Simulation summary

La2NiTiO6 in R-3 was studied in r²SCAN+rVV10 (remark: not the ground state), where its mh* (harmonic average over directions) equals 0.903 m_0 and its maximum local spin moment equals 1.663 Bohr magnetons. In the lab, La2NiTiO6 (P21/c) shows an ordered moment of 2.05 μB (for Ni, 1.5 K, neutron powder diffraction). Within DFT-HSE06, CoPt4Ni(110) surface in P4/mmm (7.7 Å slab) is found to have an electronic DOS in a window of about ±0.2 eV centered on the Fermi energy of 0.338 states/eV per atom, a spin polarization near EF of 1.30 % and a maximum local spin moment of 2.540 Bohr magnetons. A neutral vacant Ru site (Va_Ru) in Sc3Ru2Ir in P4/mmm (24-atom cell, chemical potentials of the pure elements) was studied in optB88-vdW (remark: doubtful: it includes the strain energy of another functional's geometry), where its E_form equals 1.2 eV. Cs substituting for K in K2MnF6 in Fm-3m (1 in 8) was studied in r²SCAN+rVV10, where its total spin moment per cell equals 12 Bohr magnetons and its maximum local spin moment equals 2.564 Bohr magnetons. A neutral vacant Ti site (Va_Ti) (site 3 of 5) in barium pentatitanate in P21/c (calculated in a cell of 68 atoms) was studied in DD-PBE0, where its theoretical gap between the highest occupied and lowest unoccupied levels equals 1.889 eV, its total spin moment per cell equals 2 Bohr magnetons and its maximum local spin moment equals 0.773 Bohr magnetons. HfVAu4(110) surface in P4/mmm (9.8 Å slab) was studied in DFT-HSE06 (remark: doubtful), where its workfunction equals 4.6 eV. Cu2ZnBr4(101) surface in I-42m (10.0 Å slab) was studied in DFT-PBEsol, where its theoretical direct band gap equals 1.755 eV. Within DFT-r2SCAN, Zn substituting for B (5-fold site) in MgB4 in Pnma (1 in 32) is found to have a lattice constant a of 5.542 Å, a lattice parameter b of 4.476 Å, a c-axis length of 7.427 Å, a ⟨d⟩ from the doped site to its 5 NNs of 2.026 Å and a ΔV/V (per-atom volumes) of 3.666 %. Within SevenNet-0 (machine-learned potential), the (010) surface of RuCo5Al6 in Cmmm (6.0 Å film) is found to have a surface energy γ of 2.3 J/m^2. A Hf atom occupying a Ta lattice site (Hf_Ta) (site 5 of 5) in ordered Ta0.625Nb0.375W in Cmm2 (doped with 10% hafnium) was studied in DFT-PBEsol, where its electronic DOS in a window of about ±0.4 eV centered on the Fermi energy equals 0.779 states/eV per atom. A Cd atom occupying an Al lattice site (Cd_Al) (next to 6 Al, 6 Cu and 2 Ni) in Ir2NiCu2Al5 in Amm2 (1 out of 20) was studied in DFT-PBEsol, where its electronic DOS in a window of about ±0.4 eV centered on the Fermi energy equals 0.278 states/eV per atom. Within r²SCAN+rVV10, Hf substituting for Sc in LaScNi4 in F-43m (1 in 4) is found to have a substitutional energy of 0.5 eV. Within DFT-r2SCAN, In2GaP2Sb(100) surface in I-4m2 (8.4 Å slab) is found to have an ionization energy of 4.7 eV. Within DFT-PBEsol, CsKGeF6 in C2 is found to have an atomic volume of 21 Å³/atom. Cd substituting for Sc in ScBi2InO6 in R3 (14.3% Cd) was studied in DFT-r2SCAN, where its lattice constant a equals 5.813 Å, its c-axis length equals 14.53 Å, its ⟨d⟩ from the doped site to its 6 NNs equals 2.301 Å and its ΔV/V (per-atom volumes) equals 0.255 %. The neutral As self-interstitial (As_i) in ordered Cs0.5K0.5ZnAs in P-3m1 (calculated in a cell of 24 atoms) was studied in r²SCAN+SOC, where its theoretical largest energy gap near the Fermi level equals 0.845 eV and its theoretical gap between the highest occupied and lowest unoccupied levels equals 0.000 eV.